DFT results

Crystal & Space group & Functional & Result & measured \\
\hline
orthorhombic inverse perovskite Ca$_3$SiO & Pnma & HSE & atomic volume 20.9 A^3/atom & volume 20.98 Å³/atom (diffraction) \\
NiCo3Si8 & Cmmm & LAK & DOS within ~0.4 eV of E$_F$ 0.264 states/eV per atom & - \\